Computed values

compound; symmetry; system; measured; theory; remark; result
Al2GeSiO7; Cm; iron replacing silicon, 1 out of 4; -; r²SCAN+rVV10; -; "net spin moment of the cell 4 μB; largest spin moment on one atom 2.834 μB"
Ti3Ta2Ru5; P2/m; -; -; DFT-r2SCAN; -; formation energy -0.66 eV per atom
Si6CGe5; P3m1; antimony replacing germanium (site 1 of 5), 1 out of 15; -; GFN1-xTB (tight binding); -; density of states within about 0.4 eV of the Fermi level 0.124 states/eV per atom
wurtzite zinc(II) sulfide; P63mc; nitrogen replacing sulfur, 1 out of 18; -; SevenNet-l3i5 (machine-learned potential); -; substitution energy 2.80 eV
MoSTe; -; two-dimensional structure; -; DFT-HSE06; doubtful; electron affinity 3.84 eV
Zn3S2Se; Imm2; (0 1 0) facet, slab thickness = 11.6 Å; -; PBEsol+D3(BJ); -; surface energy 0.88 J/m²
TaTiCN; R3m; (11-20) facet, slab thickness = 9.2 Å; -; optB86b-vdW; -; density of states within about 0.2 eV of the Fermi level 0.359 states/eV per atom
WC-type NbN; P-6m2; (11-20) surface, 4.4 Å film; -; DFT-PBEsol; -; surface energy 3.25 J/m²
Sr2NiMoO6; I4/m; -; ordered moment = 1.92 μB (for Ni, 2 K, neutron powder diffraction); mBJ; -; largest spin moment on one atom 1.784 μB
ordered Sc0.25Al0.75N; Cm; -; -; DFT-PBEsol; -; calculated smallest direct gap 3.741 eV
CuCo; C2/m; (1 0 0) facet, slab thickness = 16.2 Å; -; DFT-PBEsol; -; "mean distance to the nearest neighbour 2.400 Å; distance between the film's outermost nuclei 14.29 Å; shortest distance between two atoms 2.343 Å"
ordered Ge0.5Si0.5CrSe3; R3; two-dimensional structure, number of layers: 1; -; rVV10; -; largest spin moment on one atom 2.840 μB
Zn3SeTe2; Imm2; (1 0 0) facet, slab thickness = 4.2 Å; -; HSE06@PBE; -; ionization energy 6.06 eV
hcp cadmium metal; -; -; -; DFT-PBE; -; mean Fermi velocity 12.60 10⁵ m/s
ordered Ta0.5Nb0.5Ru; P4/mmm; (1 1 0) facet, slab thickness = 6.5 Å; -; DFT-PBE; -; surface energy 2.37 J/m²
Hf3Sc; P63/mmc; (0001) facet, slab thickness = 7.6 Å; -; PW91; -; work function 4.15 eV
ordered In0.5Ga0.5Sb0.5As0.5; R3m; tin replacing indium, 1 out of 7; -; DFT (LDA); doubtful; substitution energy 0.40 eV
wurtzite CdS; P63mc; (10-10) surface, 3.6 Å film; -; DFT-PBEsol; -; "mean distance to the nearest neighbour 2.436 Å; distance between the film's outermost nuclei 1.717 Å; shortest distance between two atoms 2.436 Å"
Pb3SSeTe; P3m1; -; -; DFT-PBE; doubtful: it includes the strain energy of another functional's geometry; formation energy -0.48 eV per atom
AuCu3-type In3Y; -; neutral missing yttrium atom, 32-atom simulation cell, In-rich chemical potentials; -; DFT-PBEsol; doubtful: it includes the strain energy of another functional's geometry; formation energy 0.76 eV
α-PdBi2; C2/m; (1 1 0) facet, slab thickness = 8.2 Å; -; DFT (LDA); -; density of states within about 0.2 eV of the Fermi level 0.490 states/eV per atom
ordered Sn0.5Ge0.5Se2; P2/m; two-dimensional structure, number of layers: 1; -; PBE+D3(BJ); -; ionization energy 5.72 eV
SnZr2HfSe8; C2/m; two-dimensional structure, 2 monolayers; -; r²SCAN+rVV10; -; electron affinity 5.66 eV
cubic calcium tin oxide; -; -; -; DFT-PBE; -; highest zone-centre vibration of the computed cell 822.7 cm⁻¹